First-principles data

PBEsol gives LiSc2RuO6 in C2/m a density of 4.450 g/cm³, a mean distance to the nearest neighbour of 1.956 Å, a lattice constant a of 9.614 Å, a lattice constant b of 5.313 Å, a lattice constant c of 5.031 Å and a β of the conventional cell of 121.4 °. r2SCAN gives cubic perovskite BaNbO3 in Pm-3m, No. 221 a density of 6.705 g/cm³, a mean distance to the nearest neighbour of 2.220 Å, a lattice constant a of 4.100 Å and a mean distance from the Nb site to its 6 nearest neighbours of 2.050 Å. In the lab, it shows a = 4.093 Å (perovskite, second of two samples, powder diffraction). HSE06+D3 predicts that trigonal Y2H2BrI3 in P-3m1, No. 164 (P-3m1 site ordering, fraction of unlike pairs = 5%) has a density of 5.128 g/cm³, a mean distance to the nearest neighbour of 2.664 Å, a lattice constant a of 3.937 Å and a lattice constant c of 30.89 Å. PBEsol gives SrCo2GeP in Cm a density of 6.286 g/cm³, a mean distance to the nearest neighbour of 2.389 Å, a lattice constant a of 10.76 Å, a lattice constant b of 5.504 Å, a lattice constant c of 9.861 Å and a β of the conventional cell of 123.0 °. PBEsol gives orthorhombic sodium tellurate (Na2TeO4) in Cmcm, No. 63 a density of 3.632 g/cm³, a mean distance to the nearest neighbour of 1.970 Å, a lattice constant a of 6.240 Å, a lattice constant b of 9.707 Å, a lattice constant c of 7.173 Å and a mean distance from the Te site to its 4 nearest neighbours of 1.837 Å. Experiment gives Na2TeO4 (orthorhombic, Pbcn) a density of 4.28 g/cm³ (measured density). PBEsol gives monoclinic ordered Mg0.4Cd0.4Zn0.2O in Cm, No. 8 a density of 5.186 g/cm³, a mean distance to the nearest neighbour of 2.012 Å, a lattice constant a of 11.23 Å, a lattice constant b of 3.343 Å, a lattice constant c of 8.244 Å and a β of the conventional cell of 119.9 °. r2SCAN gives orthorhombic FeCo2Ni2Pt in Amm2, No. 38 (Amm2 site ordering, fraction of unlike pairs = 57%) a density of 11.46 g/cm³ and a mean distance to the nearest neighbour of 2.505 Å. r2SCAN predicts that tetragonal Zn2InSn2 in I4/mmm, No. 139 has a density of 6.823 g/cm³, a mean distance to the nearest neighbour of 2.867 Å, a lattice constant a of 3.746 Å, a lattice constant c of 16.76 Å and a mean distance from the Sn site to its 4 nearest neighbours of 2.845 Å. r2SCAN+D3(BJ) predicts that monoclinic TiVPtTe6 in Cm, No. 8 has a density of 7.349 g/cm³, a mean distance to the nearest neighbour of 2.692 Å, a lattice constant a of 14.35 Å, a lattice constant b of 3.828 Å, a lattice constant c of 8.999 Å and a β of the conventional cell of 104.3 °. HSE06+D3 gives monoclinic C8H6Te2 in P2_1/c, No. 14 a density of 2.643 g/cm³, a mean distance to the nearest neighbour of 1.240 Å, a lattice constant a of 9.712 Å, a lattice constant b of 5.985 Å, a lattice constant c of 8.292 Å and a β of the conventional cell of 111.3 °. HSE06 predicts that rhombohedral RbK2Cu3Bi2 in R-3m, No. 166 has a density of 5.141 g/cm³, a mean distance to the nearest neighbour of 3.032 Å, a lattice constant a of 6.207 Å, a lattice constant c of 22.42 Å and a mean distance from the Bi site to its 3 nearest neighbours of 2.612 Å. HSE06 predicts that monoclinic ordered SnHg0.5Zn0.5S2 in Cm, No. 8 has a density of 5.313 g/cm³, a mean distance to the nearest neighbour of 2.502 Å, a lattice constant a of 15.73 Å, a lattice constant b of 3.998 Å, a lattice constant c of 6.998 Å and a β of the conventional cell of 116.2 °. r2SCAN gives rhombohedral Ag6Co in R-3, No. 148 a density of 10.07 g/cm³, a mean distance to the nearest neighbour of 2.807 Å, a lattice constant a of 7.585 Å, a lattice constant c of 7.014 Å and a mean distance from the Co site to its 12 nearest neighbours of 2.850 Å. r2SCAN predicts that rhombohedral CuPd5 in R32, No. 155 has a density of 11.33 g/cm³, a mean distance to the nearest neighbour of 2.721 Å, a lattice constant a of 4.721 Å, a lattice constant c of 13.57 Å and a mean distance from the Cu site to its 12 nearest neighbours of 2.739 Å. HSE06+D3 predicts that tetragonal BaAu2F12 in P-4m2, No. 115 has a density of 4.726 g/cm³, a mean distance to the nearest neighbour of 1.961 Å, a lattice constant a of 6.295 Å, a lattice constant c of 6.731 Å and a mean distance from the Ba site to its 8 nearest neighbours of 2.800 Å. r2SCAN predicts that tetragonal NbCu8 in I4/mmm, No. 139 has a density of 8.974 g/cm³, a mean distance to the nearest neighbour of 2.538 Å, a lattice constant a of 7.875 Å, a lattice constant c of 3.588 Å and a mean distance from the Cu site to its 12 nearest neighbours of 2.592 Å. r2SCAN+D3(BJ) predicts that monoclinic SnReS3Se in C2/m, No. 12 has a density of 6.356 g/cm³, a mean distance to the nearest neighbour of 2.442 Å, a lattice constant a of 24.74 Å, a lattice constant b of 3.332 Å, a lattice constant c of 6.276 Å and a β of the conventional cell of 104.1 °. PBEsol gives orthorhombic Pr5P4S in Immm, No. 71 a density of 6.065 g/cm³, a mean distance to the nearest neighbour of 2.856 Å, a lattice constant a of 4.059 Å, a lattice constant b of 5.734 Å, a lattice constant c of 20.24 Å and a mean distance from the Pr site to its 6 nearest neighbours of 2.867 Å. r2SCAN gives tetragonal Ba2PtO2F2 in I4/mmm, No. 139 a density of 7.366 g/cm³, a mean distance to the nearest neighbour of 2.390 Å, a lattice constant a of 4.147 Å and a mean distance from the Pt site to its 4 nearest neighbours of 2.073 Å. r2SCAN predicts that tetragonal TaRhPdZn in I-4m2, No. 119 has a density of 12.80 g/cm³, a mean distance to the nearest neighbour of 2.728 Å, a lattice constant a of 3.979 Å, a lattice constant c of 7.466 Å and a mean distance from the Pd site to its 12 nearest neighbours of 2.757 Å. r2SCAN predicts that cubic K2TaBr6 in Fm-3m, No. 225 (+1.2% [110] uniaxial strain) has a density of 4.239 g/cm³, a mean distance to the nearest neighbour of 2.813 Å, a shortest distance from K to its first shell of neighbours of 3.699 Å, a longest distance from K to its first shell of neighbours of 3.750 Å and a mean transverse strain of -0.338 %. PBEsol gives La3FeGaS7 in P63 (spins alternating (0001) planes) a density of 4.925 g/cm³ and a mean distance to the nearest neighbour of 2.472 Å. r2SCAN predicts that trigonal Mn2Ru3Zn in P-3m1, No. 164 (remark: doubtful) has a density of 9.898 g/cm³, a mean distance to the nearest neighbour of 2.569 Å, a lattice constant a of 4.229 Å, a lattice constant c of 10.37 Å and a mean distance from the Ru site to its first shell of neighbours of 2.722 Å. r2SCAN gives SrYMg4Co2 in Amm2 (remark: doubtful: a missing or small moment may come from starting with too little spin, or none) a density of 3.724 g/cm³, a mean distance to the nearest neighbour of 2.740 Å, a lattice constant a of 8.276 Å, a lattice constant b of 4.064 Å, a lattice constant c of 10.38 Å and a mean distance from the Co site to its 9 nearest neighbours of 2.807 Å. r2SCAN predicts that tetragonal PtLi8 in I4/mmm, No. 139 (-1.2% biaxial strain parallel to (001)) has a density of 2.764 g/cm³ and a mean distance to the nearest neighbour of 2.624 Å. r2SCAN predicts that double perovskite barium manganese tungstate in Fm-3m, No. 225 (remark: not the ground state) has a density of 7.305 g/cm³, a mean distance to the nearest neighbour of 2.153 Å, a lattice constant a of 8.214 Å and a mean distance from the W site to its 6 nearest neighbours of 1.935 Å. In experiments on it, a = 8.187 Å (cubic double perovskite, 2 K, neutron powder diffraction). r2SCAN predicts that hexagonal YZnAl in P6_3/mmc, No. 194 has a density of 4.872 g/cm³, a mean distance to the nearest neighbour of 2.747 Å, a lattice constant a of 4.439 Å, a lattice constant c of 14.48 Å and a mean distance from the Al site to its 3 nearest neighbours of 2.564 Å. r2SCAN+D3(BJ) predicts that orthorhombic NbW2MoSe8 in Imm2, No. 44 has a density of 7.901 g/cm³, a mean distance to the nearest neighbour of 2.538 Å, a lattice constant a of 3.343 Å, a lattice constant b of 25.81 Å, a lattice constant c of 5.789 Å and a mean distance from the Nb site to its 6 nearest neighbours of 2.567 Å. r2SCAN predicts that tetragonal TaPt6Sn in P4/mmm, No. 123 has a density of 19.03 g/cm³, a mean distance to the nearest neighbour of 2.776 Å, a lattice constant a of 3.993 Å, a lattice constant c of 8.047 Å and a mean distance from the Ta site to its 12 nearest neighbours of 2.782 Å. r2SCAN gives tetragonal Zn2PbTe4 in I-42m, No. 121 a density of 6.167 g/cm³, a mean distance to the nearest neighbour of 2.693 Å and a lattice constant a of 6.024 Å. r2SCAN predicts that Cs2LiCrH6 in P-3m1 (spins alternating (10-10) planes) has a density of 3.245 g/cm³ and a mean distance to the nearest neighbour of 2.055 Å. rVV10 predicts that orthorhombic C2H4Se2 in Pna2_1, No. 33 has a density of 2.582 g/cm³, a mean distance to the nearest neighbour of 1.342 Å, a lattice constant a of 12.79 Å, a lattice constant b of 4.037 Å, a lattice constant c of 9.269 Å and a mean distance from the Se site to its first shell of neighbours of 1.661 Å.